Calculations on Ca1 Gd1 Lu1 O4 in Imma with an estimate of Ce³⁺'s light (PBEsol ΔSCF and a learned potential's force constants, scaled to measurement) yield an estimated Ce³⁺ 5d→4f emission energy of 2.41 eV.

Calculations on CsK2Sc9Te12 in C2/m with r²SCAN+rVV10 yield a magnetic moment per atom of 0.00 μB/atom.

Calculations on perovskite LaErO3 with r2SCAN meta-GGA (remark: 4f levels left out) yield a computed energy band gap of 5.02 eV.

Calculations on ordered MnGa0.5Al1.5B in Pmmn with r2SCAN meta-GGA yield a V/N of 12.0 Å³/atom.

Calculations on the Ga2 In4 O9 (31-1) surface in C2/c with r2SCAN meta-GGA yield a surface energy of 1.19 J m-2.

With r2SCAN meta-GGA, we obtain for Cs1 Ni3 S4 in P6/mmm an E_f of -0.71 eV atom⁻¹.

With r²SCAN+rVV10, without spin-orbit coupling, averaged at 300 K, over all directions, we obtain for LiGaSe2 in P41212 a mean hole effective mass mh* of 0.93 m0.

Calculations on the Ir1 La2 (0001) surface in P-3m1 with r2SCAN meta-GGA yield a surface energy of 0.29 J m-2.

With r2SCAN meta-GGA, we obtain for BiSbSiO6 in P312 a bulk modulus of 170 GPa.

Calculations on metatelluric acid (H2TeO4) in P2_1/c with r²SCAN+D4 yield a V/N of 9.3 Å³/atom.

With r2SCAN meta-GGA, we obtain for epsilon-tricopper antimonide in Pmmn a magnetic moment per atom of 0.00 μB/atom.

Calculations on Al1 P1 S1 Zn1 in R3m with r²SCANh yield a magnetic moment per atom of 0.00 μB/atom.

Calculations on the Ba2 Cu1 O3 (100) surface in Immm with r2SCAN meta-GGA yield an adsorption energy of intact NH3 (r²SCAN) of -0.52 eV.

With r²SCAN+rVV10, we obtain for Ca2 La1 Ni5 in P-3m1 a density ρ of 5.11 g cm⁻³, an energy relative to the most stable decomposition products of 57 meV per atom, an E_coh per atom of 4.27 eV atom⁻¹ and a Fermi-level density of states of 0.60 per eV per atom.

With DFT-LDA, we obtain for Ir1 Mo1 Pt7 in Fmm2 a V/N of 14.6 Å³/atom.

With r²SCAN+D4, we obtain for As1 O4 Sb1 in P2_1/m a computed energy band gap of 3.90 eV.

With r2SCAN meta-GGA, we obtain for Al2 Ba1 Cu3 in Cmmm a rigidity modulus of 31 GPa and an E-modulus of 81 GPa.

Calculations on the B1 Cu1 Ga1 O6 P1 (110) surface in Cc with r2SCAN meta-GGA yield a surface energy of 0.64 J m-2.

With r2SCAN meta-GGA, we obtain for Cu1 O4 Os1 in I4_1md a V/N of 10.3 Å³/atom.

Calculations on Ca5 O13 V3 in P-6 with r2SCAN meta-GGA yield an electronic part of the relative permittivity at the r²SCAN level of 3.38.

Calculations on O12 Si5 Ti1 in C2 with r2SCAN meta-GGA yield a single-particle level of the hole polaron measured from the VBM of 1.86 eV and an EST (hole) of 0.67 eV.

With r2SCAN meta-GGA, we obtain for MnCoNiGa in F-43m a bulk modulus of 180 GPa.

Calculations on In1 Rh2 Zn1 in Fm-3m with r²SCAN+rVV10 yield a density ρ of 10.88 g cm⁻³, an energy relative to the most stable decomposition products of -9 meV per atom, an E_coh per atom of 4.51 eV atom⁻¹ and a Fermi-level density of states of 0.31 per eV per atom.

With HSE06+D3, we obtain for Ga1 Ge1 Se1 in R-3m a magnetic moment per atom of 0.00 μB/atom.